[DFT-r2SCAN] tetragonal AgGaLa4 [P4/mcc, no. 124], hafnium replacing lanthanum (Hf_{La}), 1-in-16 replacement: density of states within about 0.4 eV of the Fermi energy = 1.182 states/eV per atom
[SG4] trigonal diniobium carbide (Nb2C) [P-3m1, no. 164], tin replacing niobium (Sn_{Nb}), 1-in-18 replacement: density of states within about 0.4 eV of the Fermi energy = 0.453 states/eV per atom
[DFT-HSE06] orthorhombic FeGa12Mn [Amm2, no. 38], zinc replacing gallium (Zn_{Ga}) (next to 1 Fe and 10 Ga), 1-in-24 replacement (remark: doubtful: the cells may differ in a second way, such as a distortion that only some of them made, so their differences needn't come from the stated change): density of states within about 0.4 eV of the Fermi energy = 0.208 states/eV per atom
[DFT-PBEsol] BaPt2Cd4 [P42/mnm], Ag substituting for Cd, 1 in 16: density of states within about 0.4 eV of the Fermi energy = 0.346 states/eV per atom
[DFT (LDA)] orthorhombic AlHf3N [Cmcm, no. 63], molybdenum replacing hafnium (Mo_{Hf}) (14-fold site), 1-in-18 replacement: density of states within about 0.4 eV of the Fermi energy = 0.542 states/eV per atom
[DFT-r2SCAN] tetragonal AgCa3Pd2 [P4/mmm, no. 123], neutral vacant silver site (Va_{Ag}), supercell size: 24 atoms: density of states within about 0.4 eV of the Fermi energy = 0.385 states/eV per atom
[BLYP] orthorhombic ordered Sr2Al2.5Ga0.5 [Amm2, no. 38]: density of states within about 0.4 eV of the Fermi energy = 0.656 states/eV per atom
[MS-B86bl] rhombohedral Al2LaMgPt4 [R-3m, no. 166], neutral lanthanum-on-magnesium antisite defect (La_{Mg}), supercell size: 32 atoms: density of states within about 0.4 eV of the Fermi energy = 0.407 states/eV per atom
[DFT-r2SCAN] Ta2Cu3 [I4/mmm]: density of states within about 0.4 eV of the Fermi energy = 0.744 states/eV per atom
[HISS] triclinic C8Ta7V [P-1, no. 2], boron replacing carbon (B_{C}) (site 4 of 4), 1-in-16 replacement (remark: doubtful: the cell isn't fully relaxed): density of states within about 0.4 eV of the Fermi energy = 0.258 states/eV per atom
[DFT-HSE06] orthorhombic CuNiPd4Sn2 [Pmmm, no. 47]: density of states within about 0.4 eV of the Fermi energy = 0.303 states/eV per atom, polycrystalline shear modulus in the Voigt-Reuss-Hill approximation = 51.91 GPa, VRH Young's modulus = 140.1 GPa, polycrystalline Poisson's ratio ν (Hill average) = 0.349
[DFT-HSE06] cubic Ga2PdRu [Fm-3m, no. 225], neutral palladium-on-gallium antisite defect (Pd_{Ga}), supercell size: 32 atoms: density of states within about 0.4 eV of the Fermi energy = 0.236 states/eV per atom
[TM] SnPtTa4Te12 [P-1]: density of states within about 0.4 eV of the Fermi energy = 0.541 states/eV per atom
[DFT-r2SCAN] Cr [Pm-3n], V substituting for Cr (14-fold site), 1 in 32: density of states within about 0.4 eV of the Fermi energy = 0.692 states/eV per atom
[DFT-PBEsol] rhombohedral AgBi2O6Pt [R3, no. 146]: density of states within about 0.4 eV of the Fermi energy = 0.309 states/eV per atom
[SCAN+rVV10] MgAu6 [P4/mmm], Ag substituting for Au (8-fold site), 1 in 24: density of states within about 0.4 eV of the Fermi energy = 0.267 states/eV per atom
[HSEsol] C38-type manganese aluminum germanide: density of states within about 0.4 eV of the Fermi energy = 0.313 states/eV per atom, spin polarisation near the Fermi level = -34.02 %, maximum local spin moment = 3.473 Bohr magnetons; vs measured: ordered moment = 1.4 μB (powder, for Mn, neutron diffraction)
[DFT (LDA)] tetragonal Al2Cu2Hf2NiRh [P-4m2, no. 115], neutral vacant nickel site (Va_{Ni}), supercell size: 32 atoms: density of states within about 0.4 eV of the Fermi energy = 0.539 states/eV per atom
[r2SCAN+rVV10] hexagonal CoGeMn [P63/mmc, no. 194], iron replacing manganese (Fe_{Mn}), with 25% iron: density of states within about 0.4 eV of the Fermi energy = 0.512 states/eV per atom, spin polarisation near the Fermi level = -21.12 %, cell spin magnetic moment = 16.48 Bohr magnetons, maximum local spin moment = 3.651 Bohr magnetons
[DFT-PBEsol] Ag2Al [P4/nmm], In substituting for Ag (next to 12 Ag), 1 in 16 (remark: doubtful): density of states within about 0.4 eV of the Fermi energy = 0.344 states/eV per atom
[DFT-PBEsol] tetragonal Al2Hf2Ir2MnPt [P-4m2, no. 115]: density of states within about 0.4 eV of the Fermi energy = 0.385 states/eV per atom
[LAK] hexagonal Ga2Hf6Ni [P-62m, no. 189], zirconium replacing hafnium (Zr_{Hf}) (14-fold site), with 16.7% zirconium: density of states within about 0.4 eV of the Fermi energy = 0.840 states/eV per atom
[r2SCAN+SOC] tetragonal HfNi2Si2 [I4/mmm, no. 139], lanthanum replacing hafnium (La_{Hf}), 1-in-5 replacement: density of states within about 0.4 eV of the Fermi energy = 0.556 states/eV per atom
[vdW-DF2] tetragonal AgAl2Mn [P4/mmm, no. 123], neutral vacant manganese site (Va_{Mn}), supercell size: 32 atoms: density of states within about 0.4 eV of the Fermi energy = 0.448 states/eV per atom, spin polarisation near the Fermi level = -19.95 %, cell spin magnetic moment = 14.32 Bohr magnetons, maximum local spin moment = 2.370 Bohr magnetons